{"compound": "CuRhZrMg", "space_group": "F-43m, No. 216", "method": "r2SCAN", "volume per atom [Å³/atom]": 16.3}
{"compound": "Cu2GeTe3", "space_group": "Imm2, No. 44", "system": "ε_biax = -1% in the (010) plane", "method": "HSE06", "volume per atom [Å³/atom]": 26.7}
{"compound": "Al4AgRhY2", "space_group": "Amm2, No. 38", "method": "AM05", "volume per atom [Å³/atom]": 18.8}
{"compound": "AlTa2ZrC2", "space_group": "P6_3mc, No. 186", "method": "MACE-MPA-0 (machine-learned potential)", "volume per atom [Å³/atom]": 13.9}
{"compound": "ScGaAlN3", "space_group": "Imm2", "system": "-2% biaxial strain in the (001) plane", "method": "MACE-MPA-0 (machine-learned potential)", "volume per atom [Å³/atom]": 9.7}
{"compound": "Ag2SiSe3", "space_group": "P2_1/c, No. 14", "system": "-3.6% strain applied along the [010] axis", "method": "PET-OMat-S (machine-learned potential)", "volume per atom [Å³/atom]": 24.9}
{"compound": "orthorhombic TaLaO4", "system": "ε_biax = +1.5% in the (100) plane", "method": "r2SCAN", "volume per atom [Å³/atom]": 14.0, "experimental value": "unstrained TaLaO4 (Cmc21): volume 13.61 Å³/atom (diffraction)"}
{"compound": "Al2Ta", "space_group": "P6/mmm, No. 191", "method": "EAM (force field)", "remark": "doubtful: it relaxed to a cell whose proportions differ from the given one's by over 8%", "volume per atom [Å³/atom]": 18.1}
{"compound": "MgRb2SiS4", "space_group": "I-42m, No. 121", "method": "HSE06", "volume per atom [Å³/atom]": 25.9}
{"compound": "MoSbBi", "space_group": "I4/mmm", "method": "LDA", "volume per atom [Å³/atom]": 24.4}
{"compound": "Zn6TiSc2", "space_group": "P6/mmm, No. 191", "method": "r2SCAN", "volume per atom [Å³/atom]": 16.4}
{"compound": "Ba2PtH4", "space_group": "I4/mmm", "method": "PBEsol", "volume per atom [Å³/atom]": 16.5}
{"compound": "PbPd5", "space_group": "C2/m, No. 12", "method": "HSE06", "volume per atom [Å³/atom]": 16.1}
{"compound": "LiRb2TeH", "space_group": "P4/mmm, No. 123", "method": "r2SCAN", "volume per atom [Å³/atom]": 30.3}
{"compound": "B3N2As", "space_group": "I-4m2", "system": "+2.25% uniaxial strain along [110]", "method": "SCAN", "volume per atom [Å³/atom]": 8.3}
{"compound": "CoZnTi4N2", "space_group": "Amm2, No. 38", "method": "r2SCAN", "volume per atom [Å³/atom]": 12.0}